Computed values

Crystal; Space group; Functional; Formation energy per atom [eV/atom]; observed
Zn₂Rh₂LaB; P4/mmm, no. 123; MACE-MPA-0 (machine-learned potential); -0.59; -
GaSb; Fm-3m; PET-OMat-S (machine-learned potential); 0.07; GaSb (F-43m): formation enthalpy -42 kJ/mol (298 K, thermochemical tables)